First-principles data

According to rVV10, WMoSTe₃ (P3m1) (under uniaxial strain of -1.2% in the [11̄00] direction) (remark: without LO-TO splitting) has a maximum zone-center phonon frequency (no LO-TO splitting) of 377 cm-1.
At the LDA level, Ga₆AsSb₅ (Cm) (+1.5% shear, axes [001] and [010]) shows a calculated VBM–CBM gap of 0.00 eV.
According to vdW-DF-cx, IrNiGe2 (P21/m) has a mean density of states in a window of roughly ±0.2 eV centred on E_F of 0.303 states/eV per atom.
At the PBE level, CoNi₃B₂ (Fmm2) ((001) biaxial strain, ε = +1.5%) shows a maximum first-shell B–neighbour separation r_max of 2.164 angstrom and a perpendicular strain ε_⊥ along the (001) normal of -1.095 %.
According to PBEsol, GaAlN₂ (P3m1) (under uniaxial strain of +1% in the [11̄00] direction) has an average strain perpendicular to the loading direction of -0.243 %.
According to SevenNet-0 (machine-learned potential), Na₆AsPO₈ (P23) has a lowest optical-branch frequency at the BZ center (negative for an imaginary mode) of -43.06 cm-1.
According to PBE, LaFe₄Sn₂ (P4₂/mnm) has an atomic volume of 18.7 Å³ per atom.
At the PBEsol level, cubic cesium silver antimony chloride ((110) biaxial strain, ε = -1%) shows a calculated VBM–CBM gap of 1.03 eV.
According to rev-vdW-DF2, GeBi4Te7 (P-3m1) has a calculated minimum direct band gap of 0.395 eV. Experiment gives it a band gap of 0.17 eV (layered, alternating Bi2Te3 quintuple and GeBi2Te4 septuple layers, PbBi4Te7 type, single crystal, 23 K, ARPES).
According to PBE, InGa₂AlO₆ (Cm) ((001) biaxial strain, ε = +1.6%) has an energy difference ΔE with respect to the unstrained lattice of 5.348 meV/atom and an average in-plane stress (tensile positive) of 4.463 GPa.
At the HSEsol level, CaCr₄S₈ (R3̄m) (opposite spins on successive (101̄0) layers) shows a total magnetic moment per atom of 0.02 μB per atom.
According to PBEsol, Sb₂WO₆ (Aea2) ((010) biaxial strain, ε = +4.5%) (remark: doubtful) has a hole eff. mass (directional harmonic avg.) of 3.687 m0 and an energy difference ΔE with respect to the unstrained lattice of 10.83 meV/atom.
At the PBEsol level, Co₂NiSi₆ (P3̄m1) shows a mean density of states in a window of roughly ±0.2 eV centred on E_F of 0.230 states/eV per atom.
According to PBE, Al₂YLuO₆ (Pm) has an avg. NN distance at the Al site (7 neighbors) of 2.343 angstrom.
According to PBEsol, Ti3P2S3 (P-62m) has a calculated density of 3.864 g cm⁻³, a ⟨d_NN⟩ of 2.415 angstrom, a lattice constant a of 6.716 angstrom, a c-axis lattice parameter of 3.320 angstrom and an avg. NN distance at the Ti site (7 neighbors) of 2.515 angstrom.
At the r2SCAN level, Ga4Se3S (R3m) (remark: doubtful: it includes the strain energy of another functional's geometry) shows a formation enthalpy of -0.70 eV atom⁻¹.
At the MACE-MPA-0 (machine-learned potential) level, yttrium niobate (Pmn2₁) shows a formation enthalpy of -3.07 eV atom⁻¹.
At the PBEsol level, hexagonal delafossite copper scandium oxide shows an ε_s of 13.5.
At the r2SCAN0 level, Ga2PSb (P-4m2) (on the lattice of Ga2PAs) shows a calculated minimum direct band gap of 1.828 eV.
At the GFN1-xTB (tight binding) level, Ge₉C (R3m) shows a lowest optical-branch frequency at the BZ center (negative for an imaginary mode) of 32.04 cm-1.
At the r2SCAN level, Ti₃Mo₅N₈ (Pmm2) (under uniaxial strain of -1.5% in the [001] direction) shows a maximum first-shell Ti–neighbour separation r_max of 2.200 angstrom and an average strain perpendicular to the loading direction of 0.344 %.
According to PET-OMat-S (machine-learned potential), CdMnAsCl (R3m) (remark: not the ground state) has a bulk elastic modulus of 32 GPa.
According to Tersoff (force field), GeSi13 (Cm) (-3% biaxial strain in the (001) plane) has an atomic volume of 19.5 Å³ per atom.
According to SevenNet-0+D3(BJ) (machine-learned potential), CdI2 (R-3m) has an atomic volume of 35.6 Å³ per atom. Measurements on CdI2 (P3m1) find a volume of 35.47 Å³/atom (diffraction).